We ran LDA on CdZnTe2 [R3m] (+6.75% shear strain between [1-100] and [0001]) and found that its calculated energy band gap is 0.43 eV.

We ran optB86b-vdW on Mg3Cu4Al [P4/mmm, #123] and found that its enthalpy of formation is -0.13 eV/atom.

When 2H-TaS2 [P63/mmc] (+3% biaxial strain in the (0001) plane) is calculated with rVV10 (remark: without LO-TO splitting), the highest-frequency Γ mode without LO–TO splitting is 376 cm⁻¹. When unstrained TaS2 (2H, P63/mmc) is measured, the highest zone-centre phonon is 400 cm⁻¹ (Raman spectroscopy).

We ran PBEsol on FeWB4 [Immm, #71] and found that its lowest zone-center optical phonon frequency (negative if imaginary) is -87.12 cm⁻¹.

We ran HISS on LiHgBiF6 [P3, #143] and found that its calculated minimum vertical band gap is 6.301 eV.

When LaFeMnSi2 [I-4m2, #119] is calculated with HSE06 (remark: doubtful), the atomic volume is 18.6 A^3/atom.

When NbPdGeSi [Pmn21] is calculated with PET-OMat-S (machine-learned potential), the bulk modulus B is 138 GPa.

We ran r2SCAN on Ga4AlBN6 [R3, #146] and found that its lattice parameter along the a axis is 5.314 Å, its unit-cell edge length c is 14.96 Å, its mass per unit volume is 5.456 g/cc, its nearest-neighbor distance averaged over all atoms is 1.781 Å, its minimum first-shell coordination distance d_min of B is 1.645 Å and its longest B–neighbour distance in the first coordination sphere is 1.661 Å.

When LaScPt2Zn [I-4m2] (+1.5% biaxial strain in the (001) plane) is calculated with r2SCAN, the lowest zone-center optical phonon frequency (negative if imaginary) is 69.21 cm⁻¹.

We ran PBEsol on AgSn2Te3 [Immm, #71] (ε_[010] = +2%, uniaxial) and found that its D(E) averaged from about 0.2 eV below to about 0.2 eV above E_F is 0.382 states/eV per atom, its ΔE vs. the undeformed cell is 3.554 meV/atom and its applied uniaxial stress (σ > 0 for tension) is 1.936 GPa.

When ordered CaSi1.5Ge0.5O5 [P-1, #2] is calculated with PBEsol, the Voigt–Reuss–Hill shear modulus is 68.44 GPa, the aggregate Young's modulus Y (VRH) is 178.9 GPa, the highest Γ-point phonon frequency of the simulation cell is 978.4 cm⁻¹, the mixing energy relative to CaGe2O5 and CaSi2O5 in the C2/c structure is -12.79 meV/atom, the Poisson's ratio (Voigt–Reuss–Hill average) is 0.307 and the longitudinal sound velocity v_l (polycrystalline) is 7.899 km s⁻¹.

When CuGaBr4 [C2, #5] is calculated with r2SCAN, the static dielectric constant ε_0 is 5.3.

When Na3HgF6 [R3] is calculated with HSE06 (remark: doubtful: the average over energy may be far from the value at the Fermi level itself, and can even change the other way), the D(E) averaged from about 0.2 eV below to about 0.2 eV above E_F is 0.944 states/eV per atom.

When Ba2LaNbO6 [R-3, #148] (ε_biax = -1.6% in the (0001) plane) is calculated with PBEsol, the ΔE vs. the undeformed cell is 5.489 meV/atom and the average in-plane stress (σ_xx + σ_yy)/2 (tensile > 0) is -3.414 GPa.

We ran PET-MAD-S 1.6 (machine-learned potential) on SrCaMgP2 [Cmc21] and found that its atomic volume is 24.9 A^3/atom.

We ran HSE06 on ordered Sr0.5Ca0.5IrFeSi2 [C222, #21] and found that its calculated energy band gap is 0.00 eV.

When Ti2CAs [R3m, #160] is calculated with rVV10, the atomic volume is 13.7 A^3/atom.

We ran r2SCAN on Sr2CaF6 [Immm, #71] and found that its ε_∞ (isotropic average) is 2.173 and its zero-frequency electronic refractive index (directional average) is 1.474.

We ran HSE06+D3(BJ) on TaReS3Se [P3m1] and found that its calculated energy band gap is 0.00 eV.

We ran PBEsol on NaGaSe2 [R-3m, #166] (remark: without LO-TO splitting) and found that its highest-frequency Γ mode without LO–TO splitting is 237 cm⁻¹.

When YSc2GaN4 [Cmmm, #65] ((001) biaxial strain, ε_∥ = -2.4%, ε_⊥ = 0) is calculated with HSE06, the calculated minimum vertical band gap is 1.392 eV.

We ran r2SCAN on Rb2PbI4 [C2/m, #12] (remark: without LO-TO splitting) and found that its highest-frequency Γ mode without LO–TO splitting is 97 cm⁻¹.

When YOBr [P4/nmm] (on the lattice of LaOBr) is calculated with r2SCAN (remark: without LO-TO splitting), the highest-frequency Γ mode without LO–TO splitting is 457 cm⁻¹.

When La3RhZn2 [P4/mmm, #123] is calculated with PBEsol, the atomic volume is 24.1 A^3/atom.